First-principles data

As measured, Ni0.75Pd0.25 (alloy, Fm-3m) has a saturation moment per atom of 0.59 μB. GGA-PBEsol predicts that PdNi₃ [Cmmm] has a magnetic moment of 0.6 μ_B/atom.

GFN1-xTB (tight binding) gives In₃Al₂As₅ [R3m] (+2% equibiaxial strain in (0001)) a strain-induced change in total energy of 5.255 meV per atom and an average in-plane stress (tensile positive) of 1.678 GPa.

GGA-PBEsol predicts that a sheet of NaNbCl₆ (remark: without LO-TO splitting) has a top zone-centre optical mode of 407 cm⁻¹.

r²SCAN gives ScAlO3 [C2/c] (at 4 GPa) a harmonic average of the effective mass of holes over crystal directions of 0.939 m0.

vdW-DF-cx predicts that Rb₂AgMnF₆ [Fm-3m] (under uniaxial strain of +1.6% in the [111] direction, other dimensions fixed) has a magnetic moment of 0.4 μ_B/atom.

GGA-PBEsol gives ZrTiN2 [P-6m2] (-0.75% biaxial strain in the (0001) plane) (remark: without LO-TO splitting) a top zone-centre optical mode of 683 cm⁻¹.

SevenNet-0 (machine-learned potential) gives SnGeSi₄N₈ [Pm] an incompressibility of 176 GPa.

r²SCAN gives ZrTa₂Si₆ [C222] (-2.4% equibiaxial strain in (010)) a density of states within about 0.2 eV of the Fermi energy of 0.197 states/eV per atom, a strain-induced change in total energy of 26.41 meV per atom and an average in-plane stress (tensile positive) of -12.16 GPa.

GGA-PBE gives InGa₃As₂Sb₂ [P3m1] (+2.4% equibiaxial strain in (0001)) a strain component in the direction normal to (0001) of -0.902 %.

PET-OMAD-S (machine-learned potential) gives W₆Ag [Fmmm] (+1.6% equibiaxial strain in (100)) a volume of 16 Å^3/atom.

B3LYP gives In₆PAs₅ [P3m1] a theoretical E_g of 0.8 eV.

GGA-PBEsol gives SrAl₂ZrO₆ [Imm2] a CBM effective mass of 1.21 m0.

GGA-PBE gives Ge₂Zn₂SeTe₃ [P4/mmm] a D_calc of 6.259 g/cm^3, an average nearest-neighbor distance of 2.787 Å, a cell parameter a of 4.127 Å, a unit-cell parameter c of 11.49 Å and a ⟨d_NN⟩ (Zn site, 6-fold coordination) of 2.903 Å.

PET-OMAD-S (machine-learned potential) predicts that fluorite-type PtAl₂ (-2% equibiaxial strain in (001)) has a min. optical phonon freq. at Γ (imag. as negative) of 245.2 cm⁻¹.

DFT-LDA predicts that NiCu₃ [R-3m] (-0.5% equibiaxial strain in (0001)) has a volume of 11 Å^3/atom.

GGA-PBEsol gives GeSi₂ [P3m1] (under uniaxial strain of -3% in the [0001] direction, other dimensions fixed) (remark: without LO-TO splitting) a top zone-centre optical mode of 500 cm⁻¹.

GGA-PBEsol gives Mg₃SbBi [P3m1] (+1.6% equibiaxial strain in (0001)) a cell parameter a of 4.677 Å, a unit-cell parameter c of 7.184 Å, a D_calc of 4.925 g/cm^3, an average nearest-neighbor distance of 2.940 Å, a minimum distance from Bi to its nearest neighbors of 2.912 Å and a d_max from Bi to its first coordination shell of 3.146 Å.

GGA-PBE predicts that AgHgS [Cmcm] (remark: doubtful) has a density of states within about 0.4 eV of the Fermi energy of 0.151 states/eV per atom.

GGA-PBE predicts that a sheet of Mo₂ReS₅Se (ε_biax = -0.8% in plane) has a strain-induced change in total energy of 2.242 meV per atom and an avg. in-plane σ_2D (tension > 0) of -0.910 N/m.

GGA-PBEsol predicts that wurtzite MgTe [P63mc] has a CBM effective mass of 0.17 m0.

GGA-PBE gives CdZnGa₄O₈ [C2/m] (+1% equibiaxial strain in (001)) (remark: doubtful) a harmonic average of the effective mass of holes over crystal directions of 1.680 m0.

PBE+D3(BJ) predicts that Zr₂Pt₃S₂Se₈ [P-3m1] (ε_[11-20] = +1.2%, uniaxial) has an average transverse strain of -0.364 %.

GGA-PBE predicts that SiGeC14 [Imm2] (+1.5% biaxial strain in the (100) plane) has a volume of 7 Å^3/atom.

DFT-LDA gives CuZr [Pm-3m] (+1.5% biaxial strain in the (111) plane) a min. optical phonon freq. at Γ (imag. as negative) of 150.0 cm⁻¹.

DFT-LDA predicts that TlGaBi₂ [P4/mmm] (+2% equibiaxial strain in (001)) (remark: doubtful) has a density of states within about 0.2 eV of the Fermi energy of 0.418 states/eV per atom and a mean magnitude of the group velocity on the Fermi surface of 6.366 10⁵ m/s.

r²SCAN predicts that HfPtSi₂ [Pmc2₁] (-1.2% equibiaxial strain in (010)) has a cell parameter a of 3.236 Å, a cell length b of 6.762 Å, a unit-cell parameter c of 5.965 Å, a D_calc of 10.93 g/cm^3, an average nearest-neighbor distance of 2.537 Å and a minimum distance from Pt to its nearest neighbors of 2.463 Å.

Experimentally, TiO2 (anatase, I41/amd) has an electron mass of 1 m_e (smallest effective mass, slightly oxygen-deficient). DFT-LDA gives TiO2(B) [C2/m] a CBM effective mass of 1.88 m0.

AM05 predicts that CoCu [P63/mmc] (+1% biaxial strain in the (0001) plane) has a theoretical E_g of 0.0 eV.

Measurements on SrHfO3 (Pnma) find a band gap of 6.1 eV (film, spectroscopic ellipsometry). GW (G₀W₀@PBE) predicts that SrHfO₃ [Amm2] (at p = 10 GPa) has a theoretical E_g (direct) of 5.933 eV.

GGA-PBE gives FeNiO2 [Fd-3m] (remark: not the ground state; doubtful) a magnetic moment of 1.5 μ_B/atom.

DFT-LDA predicts that Y₂ScInN₄ [C2/m] (-1% equibiaxial strain in (100)) has a theoretical E_g (direct) of 1.328 eV.

DFT-LDA predicts that MoCoAl₁₀ [R-3] (ε_[1-100] = -0.5%, uniaxial) has an average transverse strain of 0.162 %.